[GGA-PBEsol] InGa2As3 (Imm2), 1 GPa (remark: doubtful: the gap is so narrow that the bands may be crossed or inverted): calculated smallest direct gap = 0.123 eV
[GGA-PBEsol] GdYbAl2O6 (P-3m1), 2.5 GPa: volume = 11.5 Å³ per atom
[PET-OMat-S (machine-learned potential)] SnGe (P63mc), -1.6% axial strain in the [11-20] direction (remark: without LO-TO splitting): highest zone-center phonon frequency = 222 cm⁻¹
[PET-OMat-S (machine-learned potential)] AuCuSb (P4/nmm): shear modulus (Hill average) = 19.58 GPa, Young's modulus (Hill average) = 54.78 GPa, elastic constant C11 = 111.1 GPa, elastic constant C12 = 61.07 GPa, elastic constant C13 = 89.88 GPa, elastic constant C33 = 150.7 GPa
[GGA-PBEsol] Mn3FeSi4 (R3), +1.5% shear strain between [1-100] and [11-20]: density of states within about 0.2 eV of the Fermi level = 0.764 states/eV per atom, spin polarisation near the Fermi level = -39.18 %, largest spin moment on one atom = 0.807 μB, energy relative to the unstrained cell = 1.159 meV/atom, shear stress = 2.237 GPa
[GGA-PBE] ZrO2 (Pbcn): calculated smallest direct gap = 4.271 eV [experimental value: ZrO2 (monoclinic, P21/c): smallest direct gap 5.3 eV (electron energy loss spectroscopy)]
[GFN1-xTB (tight binding)] SnSiGe2 (P63mc), -0.8% biaxial strain in the (0001) plane: volume = 25.5 Å³ per atom
[r²SCAN] CaCd2Sb2 (P-3m1), on the lattice of CaMn2Sb2: lowest optical phonon at the zone centre (negative if imaginary) = 54.97 cm⁻¹
[rVV10] ZnWO4 (P2/c): shortest distance from W to another atom = 1.812 Å
[PET-OMat-S (machine-learned potential)] Mg2Pd (P6222): elastic constant C44 = 15.93 GPa, Poisson's ratio (Hill average) = 0.331, longitudinal speed of sound in a polycrystal = 4.698 km/s, transverse speed of sound in a polycrystal = 2.362 km/s, elastic Debye temperature = 294.3 K
[SevenNet-l3i5 (machine-learned potential)] Pt2Si3 (P-3m1): elastic constant C11 = 161.8 GPa, elastic constant C12 = 211.3 GPa, elastic constant C13 = 116.7 GPa, elastic constant C33 = 150.6 GPa, elastic constant C44 = -9.91 GPa
[GW (G0W0 from PBE)] fluorite CdF2 (Fm-3m), on the lattice of CaF2: calculated band gap = 5.50 eV [experimental value: unstrained CdF2 (Fm-3m): band gap 8.0 eV (approximate value)]
[SevenNet-0 (machine-learned potential)] PbFe2OS2 (Pmmn) (remark: doubtful: it relaxed to a cell whose proportions differ from the given one's by over 8%): lowest optical phonon at the zone centre (negative if imaginary) = 11.46 cm⁻¹
[RPBE] CuHgZnO3 (Cm), 8 GPa: volume = 11.5 Å³ per atom
[rSCAN] ReNi2Si (Fm-3m) (remark: doubtful): largest spin moment on one atom = 0.903 μB
[HSE03] BaCaSn2O6 (Amm2), constrained to the BaCaTi2O6 lattice: calculated band gap = 4.16 eV
[PET-OMat-S (machine-learned potential)] Cu3Au-type PdAu3, -3% axial strain in the [001] direction: energy relative to the unstrained cell = 1.504 meV/atom, uniaxial stress, positive in tension = -0.858 GPa
[r²SCAN] Mg2CdPb (F-43m): formation energy = 0.05 eV per atom
[PBE+D3(BJ)] InGaSeTe (R3m), biaxially strained by -1.2% in the (0001) plane: strain normal to the (0001) plane = 0.860 %
[GGA-PBE] AuAlO3 (C2/c): hole mass (harmonic mean over directions) = 1.828 m_e
[GGA-PBE] PbTiO2Se (P4/mmm): density = 7.200 g/cm³, mean distance to the nearest neighbour = 2.297 Å, lattice constant a = 4.018 Å, lattice constant c = 5.229 Å, mean distance from the Se site to its 6 nearest neighbours = 2.766 Å
[MACE-MPA-0 (machine-learned potential)] PtNiSi (F-43m) (remark: doubtful: the cell is unstable against strain in DFT): elastic constant C11 = 135.6 GPa, elastic constant C12 = 159.6 GPa, elastic constant C44 = -65.74 GPa
[LDA] MoAl2B2 (Imm2) (remark: doubtful: it includes the strain energy of another functional's geometry): formation energy = 0.01 eV per atom
[PET-OMat-S (machine-learned potential)] W3MoGeSi7 (Pm) (remark: without LO-TO splitting): highest zone-center phonon frequency = 415 cm⁻¹